Simulation summary

With r²SCAN, we obtain for Zn2SSe (space group I41/amd) (at 2 GPa) an electronic DOS in a window of about ±0.2 eV centered on the Fermi energy of 0.188 states/eV per atom. With rev-vdW-DF2, we obtain for Hf2S3Te (space group P3m1) an electronic DOS in a window of about ±0.2 eV centered on the Fermi energy of 0.231 states/eV per atom. Calculations on CaYSeS (space group R3m) with HSE12s yield an electronic DOS in a window of about ±0.2 eV centered on the Fermi energy of 0.316 states/eV per atom and an average band velocity magnitude at EF of 6.731 10⁵ m/s. Calculations on Pt₃Ni₂Au (space group P4/mmm) with PBEsol+DMFT yield a maximum long-time d-shell magnetic moment in the paramagnetic phase of 0.366 μB, a maximum instantaneous local moment of a d shell of 1.062 μB and a quasiparticle mass enhancement of 1.541. With PBEsol, we obtain for InTaSe₄ (space group P2/c) (-1% axial strain in the [100] direction) an electronic DOS in a window of about ±0.4 eV centered on the Fermi energy of 0.235 states/eV per atom, an E(ε) − E(0) of 0.393 meV per atom and a uniaxial stress σ (positive in tension) of -0.489 GPa. Calculations on beta-Nb2C (space group P-31m) with PBEsol yield a mean atomic volume of 13.7 Å3/atom. With PBEsol, we obtain for CdMg3ZnSTe4 (space group Cm) a formation energy per atom of -0.72 eV per atom. Experimentally, Ba2SnO4 (I4/mmm) has a volume of 16.17 Å³/atom (diffraction). Calculations on Ba₂SnO₄ (barium orthostannate) (space group Pbam) with PET-OMat-S (machine-learned potential) yield a mean atomic volume of 17.6 Å3/atom.